Q: What does rSCAN give for TiCo [R-3m]?
A: The electronic density of states near the Fermi level (within about 0.2 eV) is 0.934 states/eV per atom and the ⟨vF⟩ is 3.995 10⁵ m/s.

Task: estimate the r2SCAN result for 2H-WSSe [P63mc] (+2% biaxial strain in the (0001) plane).
Answer: calculated VBM–CBM gap 0.90 eV
In experiments on WSSe (P3m1), the optical gap is 1.89 eV (film, 1 layer, 4 K, reflectance contrast and photoluminescence).

Task: estimate the PBE result for HgZnSSe [R3m] (at 1 GPa).
Answer: unit-cell parameter a 4.076 Å, cell length c 20.54 Å, mass density 6.353 g/cm³, mean NN distance 2.470 Å, distance from zinc to the closest atom in its first coordination shell 2.442 Å and longest Zn bond length in the first coordination shell 2.454 Å

Task: estimate the PBE+D3(BJ) result for ordered W0.25Mo0.75S2 [P-6m2] (+1.5% uniaxial strain along [11-20], other dimensions held).
Answer: directional harmonic mean hole mass ⟨1/mh*⟩⁻¹ 0.686 m_0, E(ε) − E(0) 2.704 meV atom⁻¹ and σ (uniaxial, tension positive) 3.430 GPa

Q: What does r2SCAN give for rutile-type ZrO2 [P42/mnm] (remark: doubtful: it includes the strain energy of another functional's geometry)?
A: The energy per atom referenced to the C2/m structure is -28.21 meV atom⁻¹.

Q: What does PBEsol give for Sn3Si5C4Ge4 [P3m1] (at 5 GPa)?
A: The electronic density of states near the Fermi level (within about 0.4 eV) is 0.214 states/eV per atom.

Task: estimate the PBEsol result for HgMg3S3Se [P3m1].
Answer: bulk elastic modulus 56 GPa

Task: estimate the PBE+D3(BJ) result for HfTaSe4 [C2/m] (on the lattice of HfVSe4).
Answer: mean NN distance 2.605 Å and average distance from the Ta site to its 6 nearest neighbors 2.601 Å